Calculated properties

With r²SCAN+D3(BJ)-ATM, we obtain for cubic V₃Si an average DOS within approximately ±0.2 eV of the Fermi level of 1.449 states/eV per atom.
With hybrid DFT (HSE06), we obtain for TaWRu₄Rh₂ (C2/m) an average DOS within approximately ±0.2 eV of the Fermi level of 0.642 states/eV per atom.
Calculations on Zr₂RuN₃ (P3̄m1) (in the Zr₂NbN₃ lattice) with mTASK yield an average DOS within approximately ±0.2 eV of the Fermi level of 0.296 states/eV per atom.
With WC, we obtain for SrMnGe (P4/nmm) (+2% axial strain along [001] at fixed cross-section) an average DOS within approximately ±0.2 eV of the Fermi level of 0.672 states/eV per atom, a spin polarisation in the vicinity of the Fermi level of -29.39 % and a largest local spin magnetic moment μ_spin of 2.223 μ_B. When unstrained SrMnGe (P4/nmm) is measured, the ordered moment is 3.29 μB (powder, for Mn, neutron diffraction).
Calculations on Ti2Zr4N3 (Cm) (on the lattice of Ti2Nb4N3) with LAK yield an average DOS within approximately ±0.2 eV of the Fermi level of 0.681 states/eV per atom.
Calculations on Sb2AlP2As (P-3m1) with hybrid DFT (HSE06) yield an average DOS within approximately ±0.2 eV of the Fermi level of 0.324 states/eV per atom, an isotropic shear modulus μ (Hill approximation) of 42.12 GPa, a Hill-averaged Young's modulus of 109.1 GPa, an elastic stiffness coefficient c11 of 132.5 GPa, an elastic stiffness coefficient c12 of 64.61 GPa and an elastic stiffness coefficient c13 of 67.38 GPa.
Calculations on Pt₃Zn₂Al (Cmmm) with DFT (LDA) yield an average DOS within approximately ±0.2 eV of the Fermi level of 0.272 states/eV per atom.
Calculations on TiTaNbRu₃ (P3m1) with DFT (r2SCAN) yield an average DOS within approximately ±0.2 eV of the Fermi level of 1.157 states/eV per atom, an isotropically averaged Drude plasma energy of 4.367 eV, an in-plane Drude plasma frequency of 4.080 eV, an intraband plasma energy for polarisation parallel to the c axis of 4.892 eV, a product of resistivity and electron mean free path, averaged over directions of 8.996 10⁻¹⁶ Ω m² and a ρλ figure of merit for basal-plane transport of 9.869 10⁻¹⁶ Ω m².
Calculations on Z-phase TaCrN (P4/nmm) ((100) plane strained biaxially by +0.5%) with DFT (PBEsol) yield an average DOS within approximately ±0.2 eV of the Fermi level of 0.342 states/eV per atom, an E(ε) − E(0) of 0.963 meV per atom and a mean in-plane stress σ∥ (positive = tensile) of 2.797 GPa.
With r²SCAN+SOC, we obtain for CaCu₂Ga₃ (P6/mmm) an average DOS within approximately ±0.2 eV of the Fermi level of 0.244 states/eV per atom.
With PBEsol+SOC, we obtain for Cu3AsSe4 (I-42m) (+0.8% uniaxial strain along [001]) an average DOS within approximately ±0.2 eV of the Fermi level of 0.309 states/eV per atom.
With DFT (r2SCAN), we obtain for NbPd2Al (P4/mmm) an average DOS within approximately ±0.2 eV of the Fermi level of 0.570 states/eV per atom, an average Fermi velocity of 4.896 10⁵ m/s, an isotropically averaged Drude plasma energy of 5.866 eV, an in-plane Drude plasma frequency of 6.316 eV, an intraband plasma energy for polarisation parallel to the c axis of 4.844 eV and a product of resistivity and electron mean free path, averaged over directions of 9.246 10⁻¹⁶ Ω m².
With DFT (r2SCAN), we obtain for Cr₃MnSn₂ (P4mm) an average DOS within approximately ±0.2 eV of the Fermi level of 0.943 states/eV per atom.
With HSE12s, we obtain for Pd5Ge2Si3 (P4/mmm) (on the lattice of Ru5Ge2Si3) an average DOS within approximately ±0.2 eV of the Fermi level of 0.246 states/eV per atom.
Calculations on Sc₂AgGa₃ (P3m1) with HISS yield an average DOS within approximately ±0.2 eV of the Fermi level of 0.194 states/eV per atom.
Calculations on Hf₄PtPd (P4/mmm) (uniaxial [001] strain of +2.4%) with TM yield an average DOS within approximately ±0.2 eV of the Fermi level of 0.580 states/eV per atom and an axial stress under uniaxial loading (tensile positive) of 1.979 GPa.
Calculations on NbCoNiAl (F-43m) (+2% uniaxial strain along [111]) with DFT (r2SCAN) yield an average DOS within approximately ±0.2 eV of the Fermi level of 0.684 states/eV per atom, an average Fermi velocity of 2.924 10⁵ m/s, a spin polarisation in the vicinity of the Fermi level of -51.02 %, a largest local spin magnetic moment μ_spin of 1.465 μ_B, an E(ε) − E(0) of 4.583 meV per atom and an axial stress under uniaxial loading (tensile positive) of 5.397 GPa.
Calculations on RuCu (Amm2) with hybrid DFT (HSE06) yield an average DOS within approximately ±0.2 eV of the Fermi level of 0.614 states/eV per atom.
Calculations on MoAl (Pmma) with vdW-DF3-opt1 yield an average DOS within approximately ±0.2 eV of the Fermi level of 0.581 states/eV per atom and an average Fermi velocity of 5.329 10⁵ m/s.
With SOGGA, we obtain for K₃ZnF₆ (P1̄) ((001) plane strained biaxially by +3%) (remark: doubtful: a missing or small moment may come from starting with too little spin, or none) an average DOS within approximately ±0.2 eV of the Fermi level of 1.010 states/eV per atom.
Calculations on WReS₃Te (P3m1) (+2.25% shear, axes [0001] and [11̄00]) with HISS yield an average DOS within approximately ±0.2 eV of the Fermi level of 0.343 states/eV per atom.
Calculations on CuGaSn (F4̄3m) (in the NiGaSn lattice) with hybrid DFT (HSE06) yield an average DOS within approximately ±0.2 eV of the Fermi level of 0.265 states/eV per atom and an average Fermi velocity of 13.53 10⁵ m/s.
Calculations on Sc₄P₃S (Cmmm) with DFT (r2SCAN) yield an average DOS within approximately ±0.2 eV of the Fermi level of 0.214 states/eV per atom.
Calculations on MgRuGa (Pmmm) with WC yield an average DOS within approximately ±0.2 eV of the Fermi level of 0.588 states/eV per atom and an average Fermi velocity of 4.548 10⁵ m/s.